compound & space group & case & functional & remark & result & experiment \\
\hline
LiOsO$_3$ & R32, rhombohedral & - & r2SCAN & - & net magnetization 0.0 Bohr magnetons per atom & - \\
K$_7$Cu$_2$F$_{11}$ & Amm2, orthorhombic & - & r2SCAN & - & net magnetization 0.0 Bohr magnetons per atom & - \\
CsKSnI$_6$ & R3, rhombohedral & - & r2SCAN+rVV10 & - & E$_{form}$ -1.0 eV/atom & - \\
PbGeTe$_2$ & R3m, rhombohedral & - & r2SCAN+rVV10 & - & crystal density 7.29 g/cm^3; cohesive energy per atom 3.27 eV/atom & - \\
V$_2$MoO$_8$ & P1, triclinic & - & r2SCAN+rVV10 & - & mean atomic volume 15 Å3/atom & V2MoO8 (Cmm2): volume 13.18 Å³/atom (diffraction) \\
Be$_3$N$_2$ & R3m, rhombohedral & - & r2SCAN+rVV10 & - & net magnetization 0.0 Bohr magnetons per atom & - \\
CoNi$_{14}$In$_7$ & Amm2, orthorhombic & temperature: 800 & PET-OMat, by classical dynamics at 300 K & - & coefficient of linear thermal expansion (CLTE) at 300 K from MD simulations using a universal machine-learning potential 15.8 ×10⁻⁶ K⁻¹ & - \\
Na2UF6 & P-31m & - & r2SCAN+U & the magnetic order is undecided & highest magnetic moment on any atom 1.67 Bohr magnetons; spontaneous magnetization 0.17 T; ferromagnetic stabilization energy relative to the lowest competing magnetic order 0.0 meV per magnetic atom & - \\
UV$_4$P$_2$ & P4$_2$/mnm, tetragonal & - & r2SCAN & - & mean atomic volume 15 Å3/atom & - \\
Cs$_2$TlTaSe$_4$ & I-42m, tetragonal & - & r2SCAN+rVV10 & - & incompressibility 18 GPa & - \\
AgMoO$_2$F$_4$ & P-1, triclinic & - & HSE06 & - & net magnetization 0.0 Bohr magnetons per atom & - \\
Cs$_2$AgAuCl$_6$ & P4/mbm, tetragonal & - & r2SCAN+rVV10 & - & mean atomic volume 33 Å3/atom & Cs2AgAuCl6 (Fm-3m): volume 28.53 Å³/atom (diffraction) \\
RbGeBr$_3$ & P2$_1$3, cubic & - & r2SCAN+rVV10 & - & E$_{form}$ -1.1 eV/atom & - \\
Ti$_2$NiAl$_7$ & I4/mmm, tetragonal & - & r2SCAN & - & incompressibility 122 GPa & - \\
LaIr$_2$SnSi & P4/nmm, tetragonal & - & r2SCAN & - & shear modulus of elasticity 65 GPa; Young's modulus 171 GPa & - \\
Li$_7$U$_2$N$_6$ & Cmmm, orthorhombic & - & r2SCAN & - & highest magnetic moment on any atom 0.44 Bohr magnetons; spontaneous magnetization 0.00 T; unsigned degree of spin polarisation at E$_F$ 0.0 %; ferromagnetic stabilization energy relative to the lowest competing magnetic order -6 meV per magnetic atom & - \\